Q: What does revPBE give for half-Heusler LuPtBi (F-43m)?
A: The a is 6.721 Å.
In experiments on it, a = 6.58 Å (half-Heusler (MgAgAs type), single crystal, X-ray diffraction).

Q: What does vdW-DF2 give for NbCuK₂S₄ (Fddd, No. 70)?
A: The calculated band gap E_g is 1.95 eV.

Q: What does PET-OMATPES (a learned potential that was trained on r2SCAN), at its own relaxed structure and not DFT's give for B2 AlPd (Pm3̄m, No. 221)?
A: The formation energy is -0.90 eV/atom.
Experiment gives AlPd (phase not stated) a formation enthalpy of -180 kJ/mol, or -0.95 eV/atom.

Q: What does LAK give for rocksalt common salt (Fm3̄m, No. 225)?
A: The calculated band gap E_g is 6.23 eV.
Experimentally, it has a band gap of 8.5 eV (NaCl type).